Within r²SCAN, AgCuHgGeSe₄ (Ama2) (-1.2% strain applied along the [100] axis) is found to have a first-shell Hg bond distance (max.) of 2.718 Å and an average strain perpendicular to the loading direction of 0.576 %.

Within HSE06+BSE, C₃H₁₂AlN (R3m) (at a pressure of 1 GPa) is found to have a binding energy of the lowest zero-momentum exciton of 1.859 eV, an E_X (lowest bright state) of 4.983 eV and a refractive index n at 589 nm with electron-hole interaction of 1.708.

Within SevenNet-l3i5 (machine-learned potential), Ca₃Ga₃Si₂SbO₁₄ (P321) ((0001)-plane biaxial strain: +3%) is found to have a mean atomic volume of 13.3 Å³ per atom.

In the lab, GaAlO3 (alloy, R-3c) shows a band gap of 6.45 eV (film, XPS energy-loss onset). GaAlO3 (P2/m) was studied in AM05, where its computed minimum vertical band gap equals 2.358 eV.